Simulation summary

With PET-OMat-S (machine-learned potential), we obtain for Hf₃NbC₂Si₂ (#156) a formation energy of -0.76 eV per atom.

Calculations on Ag₄ZrTe₄ (#121) with r²SCAN yield a crystal density of 6.269 g/cm^3, an average nearest-neighbour interatomic distance of 2.780 Å, a unit cell dimension a of 6.489 Å, a unit-cell parameter c of 13.00 Å and a Zr-site bond length averaged over the 4 nearest neighbours of 2.795 Å.

Calculations on MgCdS2 (P3m1) with HSEsol yield a mean atomic volume of 23.5 Å3/atom.

Calculations on Ru2Co3Ni (Pm) (at 4.5 GPa) with r²SCAN yield a distance from Ni to its farthest first-shell neighbor of 2.620 Å and a dilatation ΔV/V of -1.766 %.

Calculations on La2Ni4Al3Si (P-4m2) with OFR2 yield a density of states N(E) averaged over approximately E_F ± 0.2 eV of 0.733 states/eV per atom.

With GGA-PBEsol, we obtain for Cd₄SSe₂Te (#123) a formation energy of -0.41 eV per atom.

Calculations on orthorhombic Sb2Se3 (Pnma) with HSE06+D3 yield a calculated smallest direct gap of 1.469 eV and a harmonic average of the effective mass of holes over crystal directions of 0.660 m0. When Sb2Se3 (Pnma) is measured, the smallest direct gap is 1.17 eV (orthorhombic, 298 K).

With HSE, we obtain for lead metastannate (#140) a mean atomic volume of 13.4 Å3/atom. Experiment gives PbSnO3 (Fd-3m) a volume of 15.39 Å³/atom (diffraction).

Calculations on PdGe₂ (#12) with SG4 yield a calculated energy gap of 0.00 eV.

With GGA-PBEsol, we obtain for cubic perovskite cesium metatantalate an average electron effective mass of 0.39 m0.

With r²SCAN, we obtain for BaCu₂O₂ (#141) a mean atomic volume of 16.5 Å3/atom. In the lab, it shows a volume of 16.48 Å³/atom (diffraction).

With HSE, we obtain for Nb₃TiC₂Ge₂ (#156) a formation energy of -0.73 eV per atom.